First-principles data

KHgNiCl6 (space group C2)
functional: r²SCAN+U+rVV10 shifted to the HSE06 gap
static refractive index n(0): 2.73
high-frequency dielectric constant ε∞: 7.46
index of refraction n for 589 nm light: 1.96
optical anisotropy Δn in the long-wavelength limit: 1.299
birefringence value (Δn) at λ = 589 nm: 0.612
direct optical absorption onset E_onset at 1 μm⁻¹: 0.66 eV

ZnS (space group P3m1)
functional: r²SCAN shifted to the HSE06 gap
static refractive index n(0): 2.28
high-frequency dielectric constant ε∞: 5.21
index of refraction n for 589 nm light: 2.37
optical anisotropy Δn in the long-wavelength limit: 0.005
birefringence value (Δn) at λ = 589 nm: 0.006
Abbe no.: 20
expt.: ZnS (F-43m): refractive index 2.364 (at 600 nm, minimum deviation in a prism); ZnS (cubic, F-43m): electronic permittivity 5.13; ZnS (wurtzite, P63mc): size of the birefringence 0.02

CsErMnCl6 (space group P312)
functional: r²SCAN+U+rVV10 shifted to the HSE06 gap
static refractive index n(0): 1.64
high-frequency dielectric constant ε∞: 2.70
index of refraction n for 589 nm light: 1.67
optical anisotropy Δn in the long-wavelength limit: 0.005
birefringence value (Δn) at λ = 589 nm: 0.006
Abbe no.: 43

NaBiWO4(SeO4) (space group I-4)
functional: r²SCAN shifted to the HSE06 gap
static refractive index n(0): 2.04
high-frequency dielectric constant ε∞: 4.16
index of refraction n for 589 nm light: 2.09
optical anisotropy Δn in the long-wavelength limit: 0.009
birefringence value (Δn) at λ = 589 nm: 0.011
Abbe no.: 29